DFT results

CsLaPbF6 (P3); LDA; calculated widest gap near the Fermi level: 5.122 eV; calculated gap between filled and empty levels: 5.122 eV
AlB2 (P6/mmm), Ir replacing Al, substitution level 1/24; r2SCAN+SOC; density of states within about 0.4 eV of the Fermi level: 0.133 states/eV per atom
Pt3Ag2 (I4/mmm), (1 1 0) face, 3.9 Å thick film; HISS (remark: doubtful); density of states within about 0.2 eV of the Fermi level: 0.500 states/eV per atom
Sr2Au4AgSn3 (P-4m2), neutral Sr-on-Sn antisite (5-fold site), 30-atom cell; r²SCAN; mean outward shift of the defect site's first shell of neighbours: 0.340 Å; largest shift of a host atom: 0.533 Å
Ag4Cu (R-3m), (0001) surface, 11.4 Å film; PBEsol; work function: 4.68 eV
Hf5ZrRu6 (Cmmm), (0 1 0) face, 6.8 Å thick film; GAM (remark: doubtful); density of states within about 0.2 eV of the Fermi level: 0.668 states/eV per atom
MgPd3P (P21/m), (0 1 0) face, 3.9 Å thick film; r2SCAN+rVV10; work function: 4.49 eV
wolframite-type ScTaO4, As replacing O (next to 2 Sc and 1 Ta), substitution level 1/16; r²SCAN; substitution energy: 8.42 eV
V4AgTe8 (F-43m), (001) surface, 5.4 Å film; r²SCAN; net moment: 0.46 μB/atom
KLi2Sb (Pmmn), (010) surface, 14.0 Å film; r2SCAN+rVV10; ionization energy: 3.16 eV
scheelite-type SrZnF4, (0 0 1) face, 11.6 Å thick film; HSE06; ionization energy: 9.62 eV
ScTe (P63/mmc); r²SCAN; lattice constant a: 4.131 Å; lattice constant c: 13.75 Å; vs measured: a = 4.097, c = 13.602 Å (293 K, diffraction)
GaSiO3 (P-31m); PBEsol; calculated band gap: 3.75 eV
Pt3Ni5 (C2/m); PBEsol; lattice constant a: 11.05 Å; lattice constant b: 2.640 Å; lattice constant c: 8.678 Å
MgSc4In3 (Pmma), neutral In antisite on the Sc site (site 2 of 2), 32-atom cell, chemical potentials of the pure elements; r2SCAN+D3(BJ)-ATM+SOC (remark: doubtful: it includes the strain energy of another functional's geometry); defect formation energy: 0.66 eV
GeS, neutral vacant Ge site in a sheet, 32-atom simulation cell; HSE06; calculated widest gap near the Fermi level: 2.250 eV; net spin moment of the cell: 2 μB; largest spin moment on one atom: 0.251 μB
PdIn2 (Fm-3m), (1 1 1) face, 11.0 Å thick film; PBEsol; surface energy: 0.89 J/m2
Mn3Si (Fm-3m); PBEsol (remark: doubtful); density of states within about 0.4 eV of the Fermi level: 0.962 states/eV per atom; spin polarisation near the Fermi level: 66.29 %; largest spin moment on one atom: 2.256 μB; vs measured: ordered moment 0.19 μB (DO3, for Mn, A,C site)
SrCa11 (P4/mmm), Y replacing Ca (site 3 of 5), substitution level 1/22; PBEsol; substitution energy: 0.52 eV
MgIr2In (Fm-3m), neutral Mg antisite on the In site, 32-atom simulation cell; r2SCAN+SOC; density of states within about 0.4 eV of the Fermi level: 0.435 states/eV per atom
La4YGa5 (P4/mmm), (1 1 0) face, 10.3 Å thick film; r²SCAN; work function: 2.87 eV
NiAg2Cu4 (R3m), (11-20) surface, 4.0 Å film; r²SCAN; net moment: 0.10 μB/atom
ZrNbSe2Te2 (P2/m), neutral vacant Se site, 24-atom simulation cell; rVV10; density of states within about 0.4 eV of the Fermi level: 0.524 states/eV per atom
WCo2Ni (I-4m2), (1 0 0) face, 5.3 Å thick film; optPBE-vdW; net moment: 0.41 μB/atom